- cubic TaPtCoZn (F-43m): GGA-PBEsol (remark: not the ground state) lowest zone-centre optic mode frequency (negative when imaginary) 139.7 cm^-1
- rhombohedral ZnIrCl6 (R-3): GGA-PBEsol formation energy -0.69 eV atom⁻¹
- rhombohedral Mg2PdGaO6 (R3): GGA-PBEsol formation energy -1.64 eV atom⁻¹
- orthorhombic Y2ErZn6Al6 (Fmmm): GGA-PBEsol D(E) averaged from about 0.4 eV below to about 0.4 eV above EF 0.594 states/eV per atom, spin polarisation in the vicinity of the Fermi level -51.73 %, largest local magnetic moment (spin contribution) 2.516 Bohr magnetons
- monoclinic In2Se3S2 (Cm): mBEEF (remark: doubtful: it includes the strain energy of another functional's geometry) formation energy -0.22 eV atom⁻¹
- HRhS2 (Pmn21), +0.8% biaxial strain in the (010) plane: sX-LDA theoretical band-gap energy 1.32 eV
- bcc Ta: GAM D(E) averaged from about 0.2 eV below to about 0.2 eV above EF 1.321 states/eV per atom, Fermi velocity averaged over the Fermi surface 5.574 10⁵ m/s
- cubic NaWF6 (Fm-3m): MS-PBEl (remark: doubtful: the average over energy may be far from the value at the Fermi level itself, and can even change the other way) D(E) averaged from about 0.2 eV below to about 0.2 eV above EF 1.854 states/eV per atom
- Hf2CS MAX phase, under biaxial strain of -2% in the (0001) plane: GGA-PBEsol V/N 14.1 Å^3/atom
- cubic Cs2LiOsC6N6 (Fm-3m): LDA (remark: doubtful: it includes the strain energy of another functional's geometry) formation energy -0.14 eV atom⁻¹
- tetragonal ordered Ba2.5Sr0.5LaZn4 (I4/mmm): HSE12 (remark: doubtful) D(E) averaged from about 0.4 eV below to about 0.4 eV above EF 0.684 states/eV per atom
- monoclinic K4ThS4 (C2/m): GGA-PBEsol (remark: doubtful) harmonic average of the effective mass of holes over crystal directions 1.733 m_e
- rhombohedral CeIr3 (R-3m): GGA-PBEsol V/N 17.5 Å^3/atom [expt.: volume = 17.65 Å³/atom (diffraction)]
- orthorhombic Au2GaSn2 (Cmc21): GGA-PBEsol lattice parameter a 4.270 Å, lattice parameter b 12.94 Å, lattice parameter c 8.570 Å, mass per unit volume 9.836 g/cc, avg. NN distance rNN 2.666 Å
- Ba3ScCo2O9 (P-3m1): GGA-PBEsol theoretical band-gap energy 0.00 eV
- rhombohedral TiTa2CrN4 (R3m): PET-OMat-S (machine-learned potential) (remark: without LO-TO splitting) highest optical phonon frequency at Γ 569 cm^-1